Computed values

DFT (PBEsol) predicts that tetragonal PtPd6Au in P4/mmm has a DOS near EF (about ±0.2 eV) of 1.880 states/eV per atom.
SevenNet-0 (machine-learned potential) gives rhombohedral Mn2CrSnS6 in R3 a bulk modulus K of 44 GPa.
DFT-LDA gives rhombohedral PtCoNi2Si8 in R-3m (pressure: 6 GPa) a DOS near EF (about ±0.4 eV) of 0.215 states/eV per atom.
vdW-DF2 predicts that SrZn5Se6 in C2/m (remark: doubtful: it includes the strain energy of another functional's geometry) has a formation energy per atom of -0.73 eV atom⁻¹.
r²SCAN+SOC predicts that tetragonal Ag2AlH5 in P4/mmm (remark: doubtful: the gap is so narrow that the bands may be crossed or inverted) has a calculated smallest direct gap of 0.028 eV.
HSE06 hybrid DFT gives monoclinic SrCa4MgSe6 in C2/m a mean distance between the selenium site and the 6 closest atoms of 2.965 angstrom.
r²SCAN+D3(BJ) predicts that triclinic C14H12Cl6Si2 in P-1 (pressure: 0.5 GPa) (remark: doubtful) has a hole conductivity effective mass (directional harmonic mean) of 4.806 m_0.
MACE-MPA-0 (machine-learned potential) predicts that tetragonal Tl2CdSiS4 in I-42m (in the unit cell of Tl2CdGeS4) has a VRH shear modulus G of 9.85 GPa, a Hill-averaged Young's modulus of 26.20 GPa, a C11 of 40.41 GPa, a C12 of 15.81 GPa, a C13 of 11.62 GPa and a C33 of 79.45 GPa.
r2SCAN meta-GGA predicts that orthorhombic CoPtPd2 in Pmm2 has a net magnetization of 0.75 Bohr magnetons per atom.
r²SCAN+SOC gives trigonal Cs2NaFeI6 in P-3m1 a net magnetization of 0.50 Bohr magnetons per atom.
r2SCAN meta-GGA gives tetragonal MnCu5As in P4/mmm a DOS near EF (about ±0.2 eV) of 0.433 states/eV per atom, a spin polarization P close to the Fermi level of -15.82 % and a largest single-site spin moment (m_max) of 4.069 Bohr magnetons.
N12 gives orthorhombic BaPbAl4Se4Te4 in C222 a formation energy per atom of -0.74 eV atom⁻¹.
MACE-MPA-0 (machine-learned potential) predicts that tetragonal silver gallium ditelluride in I-42d ((001) biaxial strain, ε = +1.5%) has a strain energy of 1.625 meV per atom and a mean in-plane normal stress in the tension-positive convention of 0.544 GPa.
HSE06 hybrid DFT predicts that orthorhombic CrMnAs2 in Pmn2_1 ((100) biaxial strain, ε = +1%) (remark: doubtful: it relaxed to a cell whose proportions differ from the given one's by over 8%) has a net magnetization of 1.75 Bohr magnetons per atom.
OFR2 gives orthorhombic Co6Ga5Ge in Cmmm (treated as non-magnetic) (remark: doubtful: it includes the strain energy of another functional's geometry) an energy relative to the ferromagnetically initialized state of 34.32 meV per Co atom.
mTASK predicts that tetragonal SrMg2Ir4Si4 in I-42m (-3% [100] uniaxial strain, lateral dimensions fixed) has a DOS near EF (about ±0.4 eV) of 0.336 states/eV per atom.
HSE06 hybrid DFT gives monoclinic Zr4HfAlN6 in C2/m ((001) biaxial strain, ε = -0.5%) a DOS near EF (about ±0.4 eV) of 0.208 states/eV per atom, a strain energy of 0.806 meV per atom and a mean in-plane normal stress in the tension-positive convention of -2.066 GPa.
r²SCAN+D3(BJ) gives orthorhombic Pd2AgCu3 in Fddd a formation energy per atom of -0.04 eV atom⁻¹.
BEEF-vdW gives orthorhombic Ti3Co5 in Cmmm (ε_[001] = +0.5%, uniaxial) a DOS near EF (about ±0.2 eV) of 0.618 states/eV per atom, a spin polarization P close to the Fermi level of -18.60 % and a largest single-site spin moment (m_max) of 0.607 Bohr magnetons.
vdW-DF3-opt2 gives an isolated sheet of Sn2SeTe a calculated VBM–CBM gap of 0.92 eV.
LDA (VWN) predicts that GaSb in P2/m (on the lattice of GaBi) has a DOS near EF (about ±0.2 eV) of 0.494 states/eV per atom and an average Fermi velocity of 9.434 10⁵ m/s.
HSE06 hybrid DFT predicts that cubic double perovskite strontium aluminum niobate ((111) biaxial strain, ε = +0.75%) has a calculated smallest direct gap of 4.540 eV, a strain energy of 1.635 meV per atom and a mean in-plane normal stress in the tension-positive convention of 2.946 GPa.
DFT (PBEsol) predicts that tetragonal WNi4Al3 in I4/mmm has a C33 of 261.9 GPa, a C44 of 101.1 GPa, a ν (Hill average) of 0.357, a longitudinal sound velocity vl (polycrystalline) of 5.621 km/s, a transverse sound velocity vt of the polycrystalline aggregate of 2.648 km/s and an elastic Debye temperature θD of 384.7 K.
HSE06 hybrid DFT gives Pb5ZnS3Te3 in P3m1 (on the lattice of Pb5CdS3Te3) a calculated smallest direct gap of 1.307 eV and an optical transition energy (median) of 3.067 eV.
PET-OMAD-S (machine-learned potential) predicts that orthorhombic Cu2CdSnSe3Te in Amm2 has a volume of 25.3 Å^3/atom.
DFT (PBEsol) gives hexagonal ZrPtGa in P-62m (in the unit cell of ZrFeGa) a DOS near EF (about ±0.2 eV) of 0.287 states/eV per atom.
When InGaS3 (P61) is measured, the band gap is 2.73 eV (imaging spectroscopic ellipsometry). DD-RSH-CAM gives orthorhombic InGaS3 in Cmc2_1 a calculated smallest direct gap of 3.347 eV.
r2SCAN meta-GGA predicts that monoclinic MoWCoNi2Si4 in C2 (pressure: 8 GPa) has a calculated VBM–CBM gap of 0.00 eV.
PET-OMat-S (machine-learned potential) predicts that Gd3FeIn in Pm-3m has a longitudinal sound velocity vl (polycrystalline) of 2.623 km/s, a transverse sound velocity vt of the polycrystalline aggregate of 1.236 km/s and an elastic Debye temperature θD of 137.1 K.
r2SCAN meta-GGA predicts that Ti2ZrRuN4 in P-6m2 has a DOS near EF (about ±0.2 eV) of 0.725 states/eV per atom.
DFT (PBEsol) predicts that orthorhombic RuAl2 in Fddd ((001) biaxial strain, ε = +1%) has a volume of 13.9 Å^3/atom.
PET-OMat-S (machine-learned potential) predicts that rhombohedral RbBaCl3 in R-3 has a lowest optical-branch frequency at the BZ center (negative for an imaginary mode) of 49.16 1/cm.